Task: estimate the PBE0@PBE result for W4S5Se3 (space group P3m1, no. 156) (-1.5% equibiaxial strain in (0001)).
Answer: calculated band gap 1.87 eV

Q: What does HSEsol give for ScBa2Ni3O7 (space group Pmmm, no. 47) (at p = 8 GPa)?
A: The calculated band gap is 0.00 eV.

Task: estimate the GW (G0W0@PBEsol) result for Cd2SSe (space group P3m1, no. 156).
Answer: calculated band gap 1.33 eV

Task: estimate the HSE06@PBE result for CsLuHf2O6 (space group Pmm2, no. 25).
Answer: calculated band gap 5.67 eV

Q: What does DFT (PBE) give for Sn3Si2GeS12 (space group P1, no. 1)?
A: The calculated band gap is 1.57 eV.

Task: estimate the DFT (PBEsol) result for V5B2Si (space group I4/mcm) (+3% uniaxial strain along [110]).
Answer: calculated band gap 0.00 eV

Task: estimate the DFT (PBE) result for rocksalt SrO (space group Fm-3m, no. 225).
Answer: calculated band gap 3.34 eV
Experiment gives it a band gap of 6.0 eV.

Task: estimate the revTPSS result for B1 PbSe (-2% equibiaxial strain in (001)).
Answer: calculated band gap 0.20 eV
When unstrained PbSe (halite, Fm-3m) is measured, the band gap is 0.26 eV (298 K).

Q: What does DFT (PBE) give for CaCrO4 (space group I4_1/amd, no. 141) (-1.5% equibiaxial strain in (001))?
A: The calculated band gap is 2.21 eV.

Task: estimate the HSE06@PBE result for KCs3BrICl2 (space group P4/mmm, no. 123) (applied [001]–[100] shear of +3%).
Answer: calculated band gap 5.12 eV

Task: estimate the PBE0@PBE result for Ba4Zr3SnO12 (space group P4/mmm) (+1% biaxial strain in the (001) plane).
Answer: calculated band gap 5.13 eV

Task: estimate the GW (G0W0@PBE) result for GaAl3O6 (space group R3, no. 146).
Answer: calculated band gap 7.36 eV
Experiment gives GaAl3O6 (alloy, R-3c) a band gap of 7.88 eV (film, XPS energy-loss onset).

Task: estimate the GW (G0W0@PBEsol) result for MoSTe (space group Cm, no. 8) (+1.5% uniaxial deformation along [001]).
Answer: calculated band gap 0.91 eV

Task: estimate the DFT (PBEsol) result for W3MoO12 (space group P4/mmm, no. 123) (+2% equibiaxial strain in (110)) (remark: doubtful: the gap is so narrow that the bands may be crossed or inverted).
Answer: calculated band gap 0.14 eV

Task: estimate the DFT (PBE) result for ZrCr4N5 (space group R-3m, no. 166).
Answer: calculated band gap 0.00 eV

Task: estimate the TPSS result for HfPtS4 (space group P2/m, no. 10) (+1.6% uniaxial deformation along [001]).
Answer: calculated band gap 0.70 eV

Task: estimate the hybrid DFT (HSE06) result for SrBi2TiO6 (space group P4/mmm, no. 123).
Answer: calculated band gap 0.00 eV

Q: What does vdW-DF-C09 give for alpha-Mg3Bi2 (space group P-3m1)?
A: The calculated band gap is 0.00 eV.
In experiments on Mg3Bi2 (amorphous), the optical gap is 0.15 eV (film, possibly lowered by composition fluctuations, optical measurements).

Q: What does r²SCAN+rVV10 give for Sn3PtSe8 (space group P-3m1, no. 164) ((0001)-plane biaxial strain: +1.6%, cell clamped out of plane) (remark: doubtful: the gap is so narrow that the bands may be crossed or inverted)?
A: The calculated band gap is 0.14 eV.

Q: What does GW (G0W0@PBE) give for HfZrO4 (space group P-4m2)?
A: The calculated band gap is 5.83 eV.

Q: What does hybrid DFT (HSE06) give for cubic K3Sb (space group Fm-3m)?
A: The calculated band gap is 1.53 eV.
Measurements on K3Sb (Fm-3m) find a band gap of 1.4 eV (cubic, p-type).

Task: estimate the PBE0@PBE result for CaIrO3-type Ga2O3 (space group Cmcm).
Answer: calculated band gap 3.78 eV
Measurements on Ga2O3 (C2/m) find a band gap of 4.9 eV (bulk).

Q: What does GW (G0W0@PBE) give for SnGeSeTe (space group Pmc21) (+2% biaxial strain in the (100) plane)?
A: The calculated band gap is 0.61 eV.

Q: What does hybrid DFT (HSE06) give for Cd4SeSTe2 (space group Pm, no. 6) (+2.4% equibiaxial strain in (001))?
A: The calculated band gap is 0.48 eV.

Q: What does r²SCAN+rVV10 give for rhodochrosite (MnCO3) (space group R-3c, no. 167)?
A: The calculated band gap is 3.38 eV.

Q: What does DFT (r2SCAN) give for Ag2In (space group Cm, no. 8) (+2.4% equibiaxial strain in (001))?
A: The calculated band gap is 0.00 eV.

Task: estimate the HSE06@PBE result for SnSi4C5 (space group I-4, no. 82).
Answer: calculated band gap 2.50 eV

Q: What does DFT (PBEsol) give for a two-dimensional structure of Ga2SeS?
A: The calculated band gap is 2.18 eV.

Task: estimate the optB88-vdW result for GaP (space group Fmm2, no. 42).
Answer: calculated band gap 0.00 eV
As measured, GaP (phase not stated) has a band gap of 2.34 eV (1.6 K, donor-acceptor pair luminescence).

Q: What does DFT (PBEsol) give for TiSiO4 (space group I-4)?
A: The calculated band gap is 4.10 eV.

Task: estimate the PW91 result for Sc2InGaO6 (space group R3, no. 146) (ordered, space group R3, 62% unlike pairs).
Answer: calculated band gap 2.89 eV

Q: What does TPSS give for Ti2SiGe (space group Pmmm) (-1.5% biaxial strain in the (001) plane)?
A: The calculated band gap is 0.00 eV.